Simulation summary

Formula  Symmetry  System  Functional  Remark  Result  expt.
CdZn2O3  No. 186  -  DFT-PBE  -  atomic volume 14 Å3/atom  -
TaNi4As2  No. 136  -  DFT-PBE  -  largest local spin magnetic moment μ_spin 0.000 Bohr magnetons  -
cubic CsGeCl3  Pm-3m  -  DFT-PBEsol  -  elastic tensor component C44 12.39 GPa; Poisson's ratio (Hill) 0.271; v_L (polycrystal) 3.846 km/s; isotropic aggregate V_S 2.156 km/s; Debye temperature from elastic constants 234.8 K  -
Li2S  No. 225  on the lattice of Li2Se  PBE+D3(BJ)  -  electron band mass 0.42 m_e  -
Zn5Se2Te3  I-4m2  -1.5% uniaxial strain along [001]  Stillinger-Weber (force field)  -  ΔE vs. the undeformed cell 1.112 meV per atom; axial stress under uniaxial loading (tensile positive) -0.888 GPa  -
hexagonal Ta5Si3  -  +1% biaxial strain in the (0001) plane  DFT-PBE  -  strain along the (0001) plane normal -0.549 %  -
AuIn3Sn4  No. 12  -  DFT (LDA)  doubtful: it includes the strain energy of another functional's geometry  enthalpy of formation 0.0 eV/atom  -
Cd4ZnSe5  I-4m2  +1.6% uniaxial strain along [001], other dimensions held  HSEsol  -  calculated band gap 1.4 eV  -
FeNiB2  No. 38  +1.2% uniaxial strain along [010]  DFT (LDA)  -  magnetization M 0.1 Bohr magnetons per atom  -
Cs2HgSe  No. 225  -  DFT-HSE06  -  calculated band gap 2.3 eV  -
CsRbMg2Br6  No. 187  -  DFT-PBE  -  enthalpy of formation -1.7 eV/atom  -
HfO2  No. 61  -  DFT-PBEsol  -  mass per unit volume 8.989 g/cm3; average nearest-neighbor distance 2.042 Å; unit-cell parameter a 5.510 Å; unit-cell edge length b 9.844 Å; cell length c 5.736 Å; average distance from the Hf site to its 6 nearest neighbors 2.083 Å  a = 5.06, b = 10.017, c = 5.228 Å (diffraction, on the paper's own axes); HfO2 (phase not stated): density = 10.2 g/cm³
AlB2N3  No. 187  -  MACE-MPA-0 (machine-learned potential)  doubtful: it includes the strain energy of another functional's geometry  enthalpy of formation -0.6 eV/atom  -
Pb2SbNbO6  No. 25  -  DFT-PBE  -  DOS near E_F (about ±0.2 eV) 0.212 states/eV per atom  -
Mg2TiSnO6  R3  -  DFT-PBE  doubtful: it includes the strain energy of another functional's geometry  enthalpy of formation -2.5 eV/atom  -
Hf4CN3  No. 139  -  BLYP  -  DOS near E_F (about ±0.2 eV) 0.254 states/eV per atom  -